- silver copper gallium sulfide AgCu2GaS4 (Pmn2_1): SevenNet-0 (machine-learned potential) bulk modulus 69 GPa
- uranium molybdenum carbide UMoC2 (Pnma), (001) facet, 16.5 Å thick: rVV10 work function 4.9 eV
- cesium chromium fluoride Cs3CrF6 (Fm-3m): PET-OMat-S (machine-learned potential) bulk modulus 30 GPa
- ordered In0.75Al0.25As0.5Sb0.5(11-20) slab (P3m1), 10.9 Å thick: HSE06 (remark: doubtful: it includes the strain energy of another functional's geometry) surface energy 0.3 J/m2
- magnesium bismuth oxide MgBiO3 (R-3), (11-20) facet, 8.4 Å thick: MS0 ionization energy 6.1 eV
- MnNi2Al3 (P4/mmm), (110) surface, 7.9 Å film: LDA work function 4.8 eV
- MgLa2GeO6 (R-3), Ta-on-Mg substitution, 1 in every 4 substituted: MACE-MPA-0 (machine-learned potential) substitution energy 3.2 eV
- Nb2In intermetallic (I4/mmm), Cr-on-Nb substitution, 1 in every 18 substituted: HSE06 substitution energy 1.7 eV
- RhCo, (110) film, about 9 Å thick ({100} on the underlying cubic axes): HSE06 theoretical band gap 0.0 eV
- IrRhGe4 (I41/amd), (110) surface, 8.3 Å film: rVV10 work function 4.8 eV
- Sc3Co2Zn3 intermetallic (P-62m), neutral interstitial Zn, 24-atom simulation cell: r2SCAN density of states within about 0.4 eV of the Fermi level 0.720 states/eV per atom
- Ti2NiAl intermetallic (I4/mmm), (100) facet, 8.2 Å thick: MEAM (force field) surface energy 2.1 J/m2
- AgOF(010) slab (C2/m), 9.6 Å thick: LDA theoretical band gap 0.2 eV
- tantalum silicide Ta3Si2 (P4/mbm), neutral Si vacancy defect, 30-atom simulation cell: r2SCAN mean outward shift of the defect site's first shell of neighbours -0.030 Å, largest shift of a host atom 0.164 Å
- MnAsS4 (C2/m): r2SCAN+rVV10 density of states within about 0.2 eV of the Fermi level 0.162 states/eV per atom, spin polarisation near the Fermi level -10.21 %, largest spin moment on one atom 2.796 μB
- RuNi4 intermetallic (Immm), (001) facet, 12.4 Å thick: r2SCAN work function 4.2 eV
- Pt9Zn2In intermetallic (P4/mmm), neutral Pt vacancy defect (site 1 of 4), supercell size: 24 atoms, reference: pure elements: PET-OMat-S (machine-learned potential) formation energy 0.9 eV
- yttrium tungsten oxide YWO4 (C2/c), (010) facet, 10.9 Å thick: LDA theoretical band gap 0.0 eV
- Zr3C2O(010) slab (C2/m), 4.9 Å thick: PBEsol surface energy 2.5 J/m2
- MgAl2Se3S (Cm): PET-OMat-S+D3(BJ) (machine-learned potential) formation energy -1.0 eV/atom
- Co2Pd3Ni3 intermetallic (Cm), Pt-on-Pd substitution (next to 2 Co, 5 Ni and 5 Pd), 1 in every 9 substituted: r2SCAN lattice constant a 10.95 Å, lattice constant b 2.655 Å, lattice constant c 8.716 Å, mean distance from the doped site to its 12 nearest neighbours 2.660 Å, change in volume per atom 0.313 %
- palladium boride Pd2B (Pnnm), (010) facet, 12.7 Å thick: r2SCAN work function 4.5 eV
- strontium tantalum oxide Sr3Ta2O7 (I4/mmm), Bi-on-Ta substitution, 1 in every 4 substituted: MS-B86bl (remark: doubtful: it includes the strain energy of another functional's geometry) substitution energy 4.0 eV
- hafnium zinc indium carbide Hf4ZnInC2 (P-6m2), (11-20) facet, 8.2 Å thick: PBEsol surface energy 2.2 J/m2
- LaNi4Cu intermetallic (P-6m2), neutral Cu vacancy defect, supercell size: 36 atoms, reference: pure elements: PBEsol formation energy 0.8 eV
- Ba4ZnAg2Al (Pmm2): PET-OMat-S (machine-learned potential) shear modulus (Hill average) 7.13 GPa, Young's modulus (Hill average) 19.16 GPa, highest zone-centre vibration of the computed cell 212.3 cm⁻¹, Poisson's ratio (Hill average) 0.343, longitudinal speed of sound in a polycrystal 2.496 km/s, transverse speed of sound in a polycrystal 1.221 km/s
- TiMo11 (Cmmm), (010) surface, 19.9 Å film: PBEsol surface energy 3.1 J/m2
- alpha-PbO2-type GeO2 (Pbcn): HSE06 volume 9 Å³/atom; vs experimental value: GeO2 (P42/mnm): volume 9.26 Å³/atom (diffraction)
- ordered Rb0.5K0.5IO3 (Pm), neutral O vacancy defect (3-fold site), 30-atom simulation cell: r2SCAN+D3(BJ)-ATM theoretical widest gap near the Fermi level 2.298 eV, theoretical gap between filled and empty levels 2.298 eV
- fergusonite YNbO4 (C2/c), In substituting for Nb, 1 in 4: HSE06 theoretical widest gap near the Fermi level 3.318 eV, theoretical gap between filled and empty levels 1.850 eV, net spin moment of the cell 2 μB, largest spin moment on one atom 0.795 μB; vs experimental value: undoped YNbO4 (C2/c): band gap 4.1 eV (powder, absorption edge and luminescence excitation)
- tungsten molybdenum oxide W4MoO12 (I4/mmm), vanadium-on-W substitution, 1 in every 8 substituted: HSE06 (remark: doubtful: the cells may differ in a second way, such as a distortion that only some of them made, so their differences needn't come from the stated change) substitution energy -2.7 eV
- YGe2NbO8 (I-4m2), Bi substituting for Ge (site 1 of 2), 1 in 6: SOGGA (remark: doubtful) net spin moment of the cell 0.108 μB, largest spin moment on one atom 0.016 μB